First-principles data

Within GGA-PBE, orthorhombic Hf2TiO6 (Immm, orthorhombic) is found to have a lattice parameter a of 3.551 Å, a length of lattice vector b of 5.000 Å, a c of 10.56 Å, a theoretical density of 8.871 g/cm3 and a mean nearest-neighbour distance of 2.135 Å. orthorhombic BiAs3Se2Te4 (Imm2, orthorhombic) (lattice parameters set to BiP3Se2Te4 values) was studied in r²SCAN, where its N(E) within ~0.2 eV of EF equals 0.501 states/eV per atom. B2 ruthenium monoaluminide (Pm-3m, cubic) (uniaxial strain ε = -0.8% along [001]) was studied in GGA-PBE, where its N(E) within ~0.2 eV of EF equals 0.803 states/eV per atom, its Fermi velocity averaged over the Fermi surface equals 5.513 10⁵ m/s, its E_strained − E_unstrained equals 0.617 meV/atom and its σ (uniaxial, tension positive) equals -1.857 GPa. ZrTiSiGe (Pmm2) was studied in r2SCAN+rVV10, where its N(E) within ~0.2 eV of EF equals 0.430 states/eV per atom. α-LiAlO2 (R-3m) (-0.5% biaxial strain in the (0001) plane) was studied in rigid-ion Morse (force field), where its average volume per atom equals 8 A^3/atom. Experimentally, unstrained LiAlO2 (P41212) has a volume of 10.52 Å³/atom (diffraction). Within HSE03, indium monoantimonide-I (+2% [001] uniaxial strain, lateral dimensions fixed) is found to have a computed Eg of 0.0 eV. Measurements on unstrained InSb (sphalerite, F-43m) find a band gap of 0.18 eV (at Γ). Within GGA-PBEsol, orthorhombic silicon(IV) oxide (SiO2) (Pna21, orthorhombic) (uniaxial strain ε = +1.2% along [010]) is found to have a lattice parameter a of 5.104 Å, a length of lattice vector b of 7.153 Å, a c of 5.064 Å, a theoretical density of 2.159 g/cm3, a mean nearest-neighbour distance of 1.620 Å and a shortest O–neighbor distance in the first coordination shell of 1.619 Å. Experiment gives unstrained SiO2 (phase not stated) a density of 2.65 g/cm³ (crystalline). beta-tin germanium was studied in GGA-PBE, where its theoretical density equals 6.256 g/cm3, its mean nearest-neighbour distance equals 2.699 Å, its lattice parameter a equals 5.207 Å, its c equals 2.844 Å and its minimum Ge–neighbor distance d_min equals 2.699 Å. When Ge (Fd-3m) is measured, the density is 5.36 g/cm³ (298 K). Within GGA-PBE, cubic Sn5Ge3 (P-43m, cubic) is found to have an average volume per atom of 32 A^3/atom. Within GGA-PBEsol, orthorhombic Pb3ZrTi2O9 (Pmm2, orthorhombic) ((001) plane strained biaxially by +2%, remaining dimensions unchanged) is found to have a computed Eg of 2.1 eV. Within MACE-MPA-0 (machine-learned potential), monoclinic TaSbO5 (P2/m, monoclinic) (remark: without LO-TO splitting) is found to have a top zone-centre optical mode of 857 cm^-1. Within GGA-PBE, rhombohedral PtCo2NiSi8 (R3m, rhombohedral) is found to have a formation enthalpy of -0.4 eV/atom.